Simulation summary

MgMnSi (P4/nmm), (100)-oriented surface, d_slab = 5.7 Å / HSEsol (remark: doubtful: the result may owe much to the strain of another method's geometry) / net magnetization 1.2 μ_B/atom
Fe₃AlGe, slab cut parallel to the (101̄1) plane, thickness: approx. 8 Å, indexing: ordered cell, substitution: Zn for outermost Al / DFT-PBEsol / net magnetization 1.0 μ_B/atom
L12 Fe3Ga (Pm-3m), (311) surface, 6.5 Å film / DFT-PBEsol / net magnetization 1.8 μ_B/atom
Fe2CoNiGe8 (Immm) / vdW-DF2 / net magnetization 0.1 μ_B/atom
copper metavanadate (CuV₂O₆) (P1̄), (110)-oriented surface, d_slab = 6.4 Å / WC / net magnetization 0.1 μ_B/atom
BaMnFeP2, (100) film, about 8 Å thick, with V for the outermost Mn / DFT-PBEsol / net magnetization 0.6 μ_B/atom
B1 cerium antimonide / DFT-r2SCAN / net magnetization 0.5 μ_B/atom; vs experiment: saturation moment per atom = 1 μB (field-aligned paramagnetic phase above the 1/3 plateau, single crystal, SQUID magnetometry)
BaMnP (P4/nmm), (100) surface, 5.7 Å film / HSE03 / net magnetization 1.1 μ_B/atom